crystal & symmetry & system & theory & remark & result & observed \\
\hline
zinc blende Al0.67Sc0.33N with Ca on 4.17% of the cation sites and Si on 4.17% of the cation sites & - & stress-free, one quasi-random Al28Sc16Si2Ca2N48 cell & DFT-r2SCAN & not checked against measurements & lattice parameter a 4.562 angstrom & - \\
SrTiO$_3$ in its perovskite form & - & (001) film at +2% biaxial strain, space group Ima2, pseudocubic axes a ≤ b & r²SCAN+rVV10 & not checked against measurements & lattice parameter a 3.975 angstrom; b lattice parameter 3.975 angstrom; unit-cell edge length c 3.842 angstrom; V/f.u. 60.72 Å³; average bond angle at anions shared by neighboring octahedra 169.4 ° & - \\
ScFeB$_4$ & No. 55 & axis convention c < a < b & DFT-r2SCAN & - & lattice parameter a 5.748 angstrom; b-axis lattice constant 11.098 angstrom; cell parameter along the c axis 3.220 angstrom & - \\
layered hexagonal (held flat) AlN with Zn on 8.33% of the cation sites and Ta on 4.17% of the cation sites & - & stress-free, one quasi-random Al42Zn4Ta2N48 cell & DFT-r2SCAN & not checked against measurements & lattice parameter a 3.318 angstrom; cell parameter c 4.211 angstrom & - \\
8-formula-unit CaTiO$_3$ perovskite supercell with 2 La substituted for Ca and 2 Ga for Ti & - & one quasi-random supercell, stress: none, space group: Pm, pseudocubic axes: a ≤ b ≤ c & DFT (LDA) & not checked against measurements & lattice parameter a 3.786 angstrom; b lattice parameter 3.795 angstrom; unit-cell edge length c 3.803 angstrom; V/f.u. 54.63 Å³ & - \\
zb-GaN:B with B on 6.25% of cation sites & - & fully relaxed, single Ga$_{45}$B$_3$N$_{48}$ SQS & DFT (LDA) & not checked against measurements & lattice parameter a 4.402 angstrom & - \\
Au3In & Pmmn & axes a < c < b & DFT-r2SCAN & - & lattice parameter a 4.731 angstrom; b-axis lattice constant 5.988 angstrom; cell parameter along the c axis 5.192 angstrom & a = 4.746, b = 5.864, c = 5.168 Å (diffraction, on the paper's own axes) \\
ScNi2Ga & Fm-3m & - & DFT-PBEsol & - & lattice parameter a 5.9588 angstrom & a = 6.025 Å (diffraction) \\
8-formula-unit CaTiO$_3$ perovskite supercell with 1 La substituted for Ca and 1 N for O & - & stress-free P1 cell, most stable ordering found, pseudocubic frame with a ≤ b ≤ c & r²SCAN+rVV10 & not checked against measurements & lattice parameter a 3.818 angstrom; b lattice parameter 3.827 angstrom; unit-cell edge length c 3.847 angstrom; V/f.u. 56.20 Å³; average bond angle at anions shared by neighboring octahedra 155.2 °; maximum deviation of the cell angles from 90° 0.7 ° & - \\
Er-doped rocksalt GaN with 50% of the cation sites substituted & - & fully relaxed, single Ga$_{24}$Er$_{24}$N$_{48}$ SQS & r²SCAN+rVV10 & not checked against measurements & lattice parameter a 4.628 angstrom & - \\
Ca and Zr co-doped wurtzite AlN (8.33% and 8.33% of cation sites, respectively) & - & (0001)-oriented film at +1% biaxial strain, single Al$_{40}$Ca$_4$Zr$_4$N$_{48}$ special quasirandom structure & DFT-PBEsol & not checked against measurements & lattice parameter a 3.246 angstrom; cell parameter c 5.002 angstrom & - \\
Li$_2$AuGa & No. 216 & - & DFT-PBEsol & - & lattice parameter a 6.139 angstrom & a = 6.188 Å \\